With hybrid DFT (HSE06), we obtain for Ca7La16BeSn8O48 (P1) a calculated least direct gap of 5.70 eV, a density of 6.15 g/cm³ and an energy above competing phases of 46 meV/atom.
Calculations on BAs3O6 (P-1) with HSEsol yield a calculated least direct gap of 5.40 eV, a calculated band gap with spin-orbit coupling of 5.30 eV, a density of 3.37 g/cm³ and an energy above competing phases of 37 meV/atom.
With r2SCAN+U, we obtain for double perovskite Sm2NiMnO6 (remark: 4f levels left out) a calculated least direct gap of 2.34 eV.
With r2SCAN+rVV10, we obtain for Cu(NO3)2 (P21/c) a calculated least direct gap of 1.50 eV.
In experiments on Ga0.5In0.5As (alloy, F-43m), the band gap is 0.72 eV (polycrystal, 300 K, direct, n = 5e16 to 2.5e18 cm-3, photoconductivity). Calculations on CuAu-I ordered InGaAs2 (P-4m2) with r2SCAN+rVV10 yield a calculated least direct gap of 0.35 eV.
Calculations on Ti3SnO8 (P2) with r2SCAN+U yield a calculated least direct gap of 3.11 eV.
With hybrid DFT (HSE06), we obtain for (NH4)3NaSn4F12 (P1) a calculated least direct gap of 4.86 eV and a calculated band gap with spin-orbit coupling of 4.85 eV.
Calculations on MgBe3Te4 (I-42m) with hybrid DFT (HSE06) yield a calculated least direct gap of 2.76 eV.
Calculations on NaSrInO3 (C2/m) with hybrid DFT (HSE06) yield a calculated least direct gap of 4.05 eV and a calculated band gap with spin-orbit coupling of 3.92 eV.
Calculations on Mn(AsF6)2 (P21) with r2SCAN+U+rVV10 yield a calculated least direct gap of 4.00 eV.
Experiment gives NaNbO3 (Pbcm) a smallest direct gap of 4.45 eV (295 K, spectroscopic ellipsometry), a band gap of 3.26 eV and a density of 4.57 g/cm³ (theoretical (X-ray) density). Calculations on ilmenite-type NaNbO3 with HSE06+D3 yield a calculated least direct gap of 5.79 eV, a calculated band gap with spin-orbit coupling of 5.79 eV, a density of 4.41 g/cm³ and an energy above competing phases of 8 meV/atom.
With hybrid DFT (HSE06), we obtain for Zn2InAl3Se8 (P-4) a calculated least direct gap of 2.82 eV and a calculated band gap with spin-orbit coupling of 2.68 eV.